r2SCAN run on CuF4Li in P2_1/c finished: ρ = 3.96 g/cc, formation energy ΔE_cp relative to the most competing phases = -7 meV atom⁻¹, E_coh = 3.69 eV/atom
r2SCAN run on Mn5O6 in C2/m finished: ρ = 5.18 g/cc, formation energy ΔE_cp relative to the most competing phases = 91 meV atom⁻¹, E_coh = 4.94 eV/atom, DOS(E_F) = 0.21 per eV per atom
r2SCAN run on Cs2Hg3In in R-3m finished: calculated VBM–CBM gap = 0.00 eV
HSE06 run on Hf3Li2O7 in P-1 finished: ΔE_f = -3.15 eV/atom
PBE run on AgTbZn in Pnma finished: cell volume per atom = 21.2 Å³/atom
r2SCAN+rVV10 run on CCl2Ta2 in R-3m finished: ρ = 9.45 g/cc, formation energy ΔE_cp relative to the most competing phases = 145 meV atom⁻¹, E_coh = 6.47 eV/atom, DOS(E_F) = 0.26 per eV per atom
PBE run on Cu2GdMg5 in Immm finished: largest local moment = 7.01 Bohr magnetons, magnetization = 0.00 T, absolute value of the spin polarization at E_F = 0.0 %, E(lowest non-FM order) − E(FM) = -6 meV per magnetic atom
r2SCAN+rVV10 run on F6MgPb2 in P3m1 finished: calculated VBM–CBM gap = 5.32 eV
r2SCAN run on Li2MoO4 in P-1 finished: cell volume per atom = 13.4 Å³/atom [experimental value: Li2MoO4 (R-3): volume 13.49 Å³/atom (150 K, diffraction)]
r2SCAN run on Gd2N5Nb3 in P6_3/mmc finished: largest local moment = 6.86 Bohr magnetons, magnetization = 1.36 T, absolute value of the spin polarization at E_F = 58 %, E(lowest non-FM order) − E(FM) = 1 meV per magnetic atom
r2SCAN run on quadruple perovskite CaCu3Mn4O12 in Im-3 finished: bulk modulus B = 232 GPa
r2SCAN+U run on F6GaNaNi in R3 finished: ΔE_f = -2.73 eV/atom